Computed values

crystal, space group, system, functional, remark, result, experimental value
ceria (cerium dioxide), "Fm-3m, no. 225", +2% axial strain in the [110] direction, PBE+D3(BJ), without LO-TO splitting, highest Γ-point phonon frequency 418 cm^-1, "unstrained CeO2 (cubic fluorite, Fm-3m): highest zone-centre phonon = 464 cm⁻¹ (ceramic, 300 K, Raman scattering)"
Zn2Ga2S5, P-3m1, -, vdW-DF-C09, -, calculated Eg 0.00 eV, -